{"compound": "Sm", "space_group": "P63/mmc", "method": "DFT-PBEsol", "total magnetic moment per atom [μB/atom]": 6.67}
{"compound": "Al3Te2S", "space_group": "P-3m1", "method": "DFT-PBEsol", "average volume per atom [Å^3/atom]": 21.6}
{"compound": "Ba2PbSnO6", "space_group": "#225", "method": "SevenNet-l3i5+D3(BJ) (machine-learned potential)", "polycrystalline shear modulus in the Voigt-Reuss-Hill approximation [GPa]": 76.48, "Hill Young's modulus E_H [GPa]": 192.1, "elastic stiffness constant C11 [GPa]": 245.8, "elastic stiffness constant C12 [GPa]": 73.81, "elastic stiffness constant C44 [GPa]": 70.71, "ν_H": 0.256}
{"compound": "BaCaLuAsO6", "space_group": "#131", "method": "PBE+D3", "effective mass of electrons [m₀]": 0.36}
{"compound": "InGaAlN3", "space_group": "#156", "system": "-2.4% uniaxial strain along [0001]", "method": "WC", "calculated direct band gap [eV]": 0.954}
{"compound": "PbBr2", "system": "sheet, +1.2% biaxial strain in its plane", "method": "MS2", "calculated E_gap [eV]": 2.94}
{"compound": "marcasite FeS2", "space_group": "#58", "system": "-1.6% uniaxial strain along [001]", "method": "GW (G₀W₀@PBE)", "remark": "doubtful: the k-points may have missed a band edge, or a crossing of bands", "calculated E_gap [eV]": 0.80}
{"compound": "GdRhSb2", "space_group": "#129", "method": "PBE+U", "average volume per atom [Å^3/atom]": 23.5}
{"compound": "WMo3S8", "space_group": "Imm2", "system": "-0.5% biaxial strain in the (010) plane", "method": "optB88-vdW", "average volume per atom [Å^3/atom]": 18.5}
{"compound": "WMoO6", "space_group": "Pm", "system": "-1.2% uniaxial strain along [010]", "method": "rVV10", "d_max from Mo to its first coordination shell [Å]": 2.148, "mean ε_trans [%]": 0.619}
{"compound": "InGa2AlO6", "space_group": "R3", "system": "-0.5% biaxial strain in the (0001) plane", "method": "DFT-PBE", "average volume per atom [Å^3/atom]": 10.4}
{"compound": "ordered Sn0.5Si0.5C", "space_group": "#115", "method": "DFT-PBE", "wavenumber of the lowest-lying optical phonon at the Brillouin zone centre (negative if imaginary) [cm-1]": 230.8, "orientationally averaged electronic relative permittivity ε_r,∞": 8.557, "polarization-averaged long-wavelength refractive index": 2.925}
{"compound": "Ti2GeO6", "space_group": "#21", "system": "-1.2% uniaxial strain along [100]", "method": "rigid-ion Morse (force field)", "strain energy per atom [meV atom⁻¹]": 0.555, "tension-positive uniaxial stress [GPa]": -0.797}
{"compound": "ZB GaAs", "system": "-2% biaxial strain in the (110) plane", "method": "HSE06@PBE", "calculated E_gap [eV]": 1.37, "measured": "unstrained GaAs (F-43m): band gap 1.42 eV (300 K, bulk)"}
{"compound": "VReS4", "system": "sheet, +1% biaxial strain in its plane", "method": "DFT-PBEsol", "electron affinity χ [eV]": 4.55}
{"compound": "double perovskite Cs2AgInBr6", "method": "DFT-PBE", "ν_H": 0.415}
{"compound": "LaI2", "system": "sheet", "method": "DFT-PBE", "electronic density of states near the Fermi level (within about 0.2 eV) [states/eV per atom]": 0.382}
{"compound": "PbPdO2", "space_group": "Imma", "system": "+1.5% uniaxial strain along [001]", "method": "PET-OMat-S (machine-learned potential)", "average volume per atom [Å^3/atom]": 15.9, "measured": "unstrained PbPdO2 (Imma): volume 15.05 Å³/atom (diffraction)"}
{"compound": "ordered Hf0.75Ti0.25O2", "space_group": "#21", "method": "MACE-MPA-0+D3(BJ) (machine-learned potential)", "average volume per atom [Å^3/atom]": 13.4}
{"compound": "Ba2ZrSnO6", "space_group": "P4/mmm", "method": "DFT-PBEsol", "K_0 [GPa]": 159}
{"compound": "Fe2Cu2InAl", "space_group": "#187", "system": "at 2.5 GPa", "method": "PET-OMat-S (machine-learned potential)", "average volume per atom [Å^3/atom]": 13.6}
{"compound": "rock-salt LaN", "system": "+1% biaxial strain in the (001) plane", "method": "MACE-MPA-0 (machine-learned potential)", "strain energy per atom [meV atom⁻¹]": 2.241, "average in-plane stress (tensile positive) [GPa]": 1.871}
{"compound": "Cd3STe2", "space_group": "I-4m2", "system": "+1% biaxial strain in the (100) plane", "method": "Stillinger-Weber (force field)", "strain energy per atom [meV atom⁻¹]": 1.681, "average in-plane stress (tensile positive) [GPa]": 0.869}
{"compound": "CsAuSe", "space_group": "Cmcm", "system": "+2.25% biaxial strain in the (001) plane", "method": "DFT-PBEsol", "effective mass of electrons [m₀]": 0.36}
{"compound": "RhCuAl", "space_group": "#156", "system": "at 9 GPa", "method": "rev-vdW-DF2", "average volume per atom [Å^3/atom]": 13.0}
{"compound": "GeBi2Te4", "system": "sheet", "method": "DFT-PBE", "average nearest-neighbor distance [Å]": 3.048, "vertical height h between the lowest and highest atoms [Å]": 11.05, "lattice parameter a [Å]": 4.369, "mean bond length between the Bi site and its 6 nearest neighbours [Å]": 3.179}
{"compound": "beta-MnO2", "method": "RPBE", "electronic density of states near the Fermi level (within about 0.2 eV) [states/eV per atom]": 0.159, "maximum site-projected spin moment [Bohr magnetons]": 2.484, "measured": "ordered moment 2.34 μB (rutile, for Mn, neutron scattering)"}
{"compound": "ZrSnO4", "space_group": "Cmmm", "system": "-2% biaxial strain in the (010) plane", "method": "MACE-MPA-0 (machine-learned potential)", "wavenumber of the lowest-lying optical phonon at the Brillouin zone centre (negative if imaginary) [cm-1]": 99.86}
{"compound": "RbSO2F", "space_group": "#11", "system": "+1% biaxial strain in the (001) plane", "method": "mBJ", "remark": "doubtful", "effective mass of electrons [m₀]": 2.01}
{"compound": "RuSi2", "space_group": "#225", "system": "on the lattice of NiSi2", "method": "AM05", "electronic density of states near the Fermi level (within about 0.2 eV) [states/eV per atom]": 0.616, "average band velocity magnitude at E_F [10⁵ m/s]": 6.288}
{"compound": "LaLi6Sc", "space_group": "#166", "method": "LAK", "remark": "doubtful: it includes the strain energy of another functional's geometry", "formation enthalpy [eV per atom]": 0.21}
{"compound": "ordered In0.5Ga0.5N", "space_group": "#186", "system": "at 2 GPa", "method": "PET-OMat-S (machine-learned potential)", "average volume per atom [Å^3/atom]": 12.9}